{"compound": "Tl2BiInSe4", "space_group": "R-3m", "method": "r2SCAN", "density [g/cm³]": 7.58, "energy above competing phases [meV/atom]": 22, "cohesive energy [eV/atom]": 2.94}
{"compound": "CuNaCs₃SiAs₃", "space_group": "P-6", "method": "HSE06", "calculated band gap [eV]": 1.2}
{"compound": "calcium platinum oxide (Ca₂Pt₃O₈)", "space_group": "R-3m", "system": "temperature: 300", "method": "r2SCAN", "lattice thermal conductivity along c at 300 K by the Boltzmann equation in r2SCAN [W/(m K)]": 15.84}
{"compound": "WO3", "space_group": "P63", "method": "r²SCAN+U", "energy of formation [eV/atom]": -2.2, "expt.": "WO3 (yellow, P21/c): formation enthalpy -840 kJ/mol (298 K)"}
{"compound": "As₃Se₂", "space_group": "R-3m", "method": "vdW-DF3-opt2", "density [g/cm³]": 5.76, "energy above competing phases [meV/atom]": 48, "states at Fermi level [per eV per atom]": 0.47}
{"compound": "SiSF₈", "space_group": "R3m", "method": "HSE06+D3", "energy of formation [eV/atom]": -2.5}
{"compound": "rutile-type BeF2", "space_group": "P42/mnm", "method": "r2SCAN", "energy of formation [eV/atom]": -3.2, "expt.": "BeF2 (phase not stated): formation enthalpy -3.5474 eV/atom (298 K)"}
{"compound": "Fe₄B₆O₁₃", "space_group": "I-42m", "system": "temperature: 300", "method": "Boltzmann equation in r²SCAN+U", "remark": "without scattering by spins", "mean lattice thermal conductivity in r2SCAN+U at 300 K [W/(m K)]": 4.40, "lattice thermal conductivity in its worst direction at 300 K by the Boltzmann equation in r2SCAN+U [W/(m K)]": 4.25, "ratio of the best direction's lattice thermal conductivity to the worst's at 300 K by the Boltzmann equation in r2SCAN+U": 1.04}
{"compound": "Cd₂PCl(102)", "space_group": "I-42d", "method": "r2SCAN", "surface energy [J/m2]": 0.4}
{"compound": "LuBi intermetallic", "space_group": "P-6m2", "system": "(10-11) surface plane", "method": "r2SCAN", "surface energy [J/m2]": 0.7}
{"compound": "barium strontium indium germanide (BaSr₃In₈Ge₁₅)", "space_group": "R3", "method": "r2SCAN", "volume [Å³/atom]": 27}
{"compound": "Sr2Pd9Sb3", "space_group": "C2/c", "method": "r2SCAN", "shear modulus [GPa]": 33, "Young's modulus [GPa]": 88}
{"compound": "vanadium gallium carbide (V₅Ga₂C₃)", "space_group": "R-3m", "method": "r2SCAN", "product of λ and the phonons' mean square energy in r2SCAN, with any correction for spin-orbit coupling [meV²]": 669, "logarithmic mean energy of the phonons that couple in r2SCAN, with any correction for spin-orbit coupling [meV]": 37.2}
{"compound": "gallium aluminum oxide (GaAlO₃)", "space_group": "R32", "method": "Boltzmann equation in r²SCAN", "share of the lattice thermal conductivity that is tunnelling between modes at 300 K by the Boltzmann equation in r2SCAN [%]": 3.26, "ratio of the lattice thermal conductivity in r2SCAN at 300 K in the best direction to that in the worst": 1.1, "lattice thermal conductivity in r2SCAN at 300 K in the worst direction [W/(m K)]": 14.28, "mean width of the phonons, as a share of their frequency, in r2SCAN at 300 K [%]": 1.3, "mean lattice thermal conductivity at 300 K by the Boltzmann equation in r2SCAN [W/(m K)]": 14.76}
{"compound": "rutile GeO₂", "system": "temperature: 300, grain: 5", "method": "Boltzmann equation in r²SCAN", "mean lattice thermal conductivity at 300 K by the Boltzmann equation in r2SCAN [W/(m K)]": 46.77, "lattice thermal conductivity in its worst direction at 300 K by the Boltzmann equation in r2SCAN [W/(m K)]": 39.05, "ratio of the best direction's lattice thermal conductivity to the worst's at 300 K by the Boltzmann equation in r2SCAN": 1.59, "mean width of the phonons, as a share of their frequency, at 300 K by the Boltzmann equation in r2SCAN [%]": 0.86, "share of the lattice thermal conductivity that is tunnelling between modes at 300 K by the Boltzmann equation in r2SCAN [%]": 0.56, "mean lattice thermal conductivity in grains of 5 nm at 300 K by the Boltzmann equation in r2SCAN [W/(m K)]": 6.74, "expt.": "GeO2 (P42/mnm): thermal conductivity 52.9 W/(m K) (film, 1100 nm, along c, 300 K, time-domain thermoreflectance)"}
{"compound": "Al4C2SeS", "space_group": "I-4", "method": "r2SCAN", "net moment [μB/atom]": 0.0}
{"compound": "CaMg2P2", "space_group": "P63/mmc", "method": "DD-RSH-CAM", "calculated excess of the least direct gap over the band gap by DD-RSH-CAM [eV]": 0.49}
{"compound": "magnesium tin selenide (Mg₂SnSe₄)", "space_group": "Cmmm", "system": "temperature: 300", "method": "r²SCAN+rVV10", "lattice thermal conductivity in its best direction at 300 K by the Boltzmann equation in r2SCAN [W/(m K)]": 5.38, "mean lattice thermal conductivity with one isotope of each element at 300 K by the Boltzmann equation in r2SCAN [W/(m K)]": 3.43, "share of the heat-carrying phonons' scattering that is by four-phonon collisions at 300 K by the Boltzmann equation in r2SCAN [%]": 5.9, "free path beyond which half of the heat is carried at 300 K by the Boltzmann equation in r2SCAN [nm]": 18.4, "lattice thermal conductivity along a at 300 K by the Boltzmann equation in r2SCAN [W/(m K)]": 2.32, "lattice thermal conductivity along b at 300 K by the Boltzmann equation in r2SCAN [W/(m K)]": 2.38}
{"compound": "CaTiVCo2Sb3", "space_group": "P3m1", "system": "temperature: 300", "method": "r2SCAN", "lattice thermal conductivity in its best direction at 300 K by the Boltzmann equation in r2SCAN [W/(m K)]": 8.89, "mean lattice thermal conductivity with one isotope of each element at 300 K by the Boltzmann equation in r2SCAN [W/(m K)]": 7.42, "share of the heat-carrying phonons' scattering that is by four-phonon collisions at 300 K by the Boltzmann equation in r2SCAN [%]": 4.5, "free path beyond which half of the heat is carried at 300 K by the Boltzmann equation in r2SCAN [nm]": 50.6, "lattice thermal conductivity along a at 300 K by the Boltzmann equation in r2SCAN [W/(m K)]": 8.89, "lattice thermal conductivity along b at 300 K by the Boltzmann equation in r2SCAN [W/(m K)]": 8.89}
{"compound": "Al₄La₄Ge₆Si₁₂O₁₃", "space_group": "Immm", "system": "gap: own, wavelength: 365, period: 100, width: 30, height: 150", "method": "Meep, on r²SCAN", "wire-grid extinction ratio at 365 nm [dB]": 32.1, "wire-grid transmittance at 365 nm [%]": 61}
{"compound": "Ru₄Ag₃Te₈Cl₃", "space_group": "Pmn2₁", "system": "gap: HSE06, wavelength: 365, period: 100, width: 30, height: 150", "method": "Meep, on r²SCAN with the gap of HSE06", "wire-grid extinction ratio at 365 nm [dB]": 40.1, "wire-grid transmittance at 365 nm [%]": 62}
{"compound": "strontium rhodium aluminum silicide (SrRh₂Al₄Si₂)", "space_group": "P4/mmm", "method": "r2SCAN", "bulk modulus [GPa]": 105}
{"compound": "Sr₄Ga₁₀Sn₁₃ intermetallic", "space_group": "I-43m", "system": "(111) surface plane", "method": "r2SCAN", "surface energy [J/m2]": 0.6}
{"compound": "TiPt₅Mg₃Sr₃O₁₈", "space_group": "P312", "system": "temperature: 300", "method": "r2SCAN", "lattice thermal conductivity in its best direction at 300 K by the Boltzmann equation in r2SCAN [W/(m K)]": 9.94, "mean lattice thermal conductivity with one isotope of each element at 300 K by the Boltzmann equation in r2SCAN [W/(m K)]": 7.43, "share of the heat-carrying phonons' scattering that is by four-phonon collisions at 300 K by the Boltzmann equation in r2SCAN [%]": 7.8, "free path beyond which half of the heat is carried at 300 K by the Boltzmann equation in r2SCAN [nm]": 23.9, "lattice thermal conductivity along a at 300 K by the Boltzmann equation in r2SCAN [W/(m K)]": 9.94, "lattice thermal conductivity along b at 300 K by the Boltzmann equation in r2SCAN [W/(m K)]": 9.94}